Computed values

[r2SCAN] LuSi₂NbO₈ (space group I-4m2), +3.6% biaxial strain parallel to (100): calculated smallest direct gap = 3.140 eV
[PBEsol] ordered Hf₀.₅Zr₀.₂₅Ti₀.₂₅O₂ (space group P-42m), +1.2% biaxial strain parallel to (001): calculated smallest direct gap = 3.394 eV
[r2SCAN] tin(IV) oxide (space group P6₂22): calculated smallest direct gap = 2.472 eV [experimental value: SnO2 (P42/mnm): band gap 3.7 eV (n-type)]
[PBE] ordered CaZr₀.₅Ti₀.₅O₃ (space group Amm2): calculated smallest direct gap = 2.818 eV
[TASK] ordered W₀.₅Mo₀.₅SSe (space group P3m1) (remark: doubtful: the gap is so narrow that the bands may be crossed or inverted): calculated smallest direct gap = 0.687 eV [experimental value: W0.5Mo0.5SSe (alloy, P63/mmc): optical gap 1.74 eV (nanostructure, UV-Vis absorbance)]
[HSE06@PBE] GeY2S4 (space group I-4m2), +2.25% uniaxial strain along [001], other dimensions held: calculated smallest direct gap = 2.029 eV
[PBE] cadmoselite (cadmium(II) selenide), at the lattice parameters of CdS: calculated smallest direct gap = 0.836 eV [experimental value: unstrained CdSe (wurtzite, P63mc): band gap 1.75 eV (300 K)]
[PBE+U] Hf₂LaNaO₆ (space group P4/mmm), at the lattice parameters of NaLaTi₂O₆: calculated smallest direct gap = 3.828 eV
[PBE+D3(BJ)] Sc2Sb2S3Te3 (space group Cm): calculated smallest direct gap = 0.810 eV
[PBE+D3(BJ)] ZnCdMgO₃ (space group P3m1), ε_[1-100] = -0.75%, uniaxial: calculated smallest direct gap = 0.939 eV
[r2SCAN] TiAl₂BaO₆ (space group P4/mmm): calculated smallest direct gap = 1.052 eV
[LDA] zirconium(IV) selenide (space group P2₁/c) (remark: doubtful: the gap is so narrow that the bands may be crossed or inverted): calculated smallest direct gap = 0.478 eV [experimental value: ZrSe2 (P-3m1): smallest direct gap 1.61 eV]
[PBE+D3(BJ)] ordered Na₀.₅Li₀.₅H (space group P4/mmm), -2% biaxial strain parallel to (001): calculated smallest direct gap = 4.080 eV
[LDA] GeSi4C5 (space group I-4m2), -2.4% uniaxial strain along [110]: calculated smallest direct gap = 1.563 eV
[PBE] NbBiCs₄Br₁₂ (space group R-3m), at the lattice parameters of Cs₄BiNbI₁₂: calculated smallest direct gap = 0.922 eV
[HSE06@PBE] PtHfSSe₃ (space group Pm): calculated smallest direct gap = 1.314 eV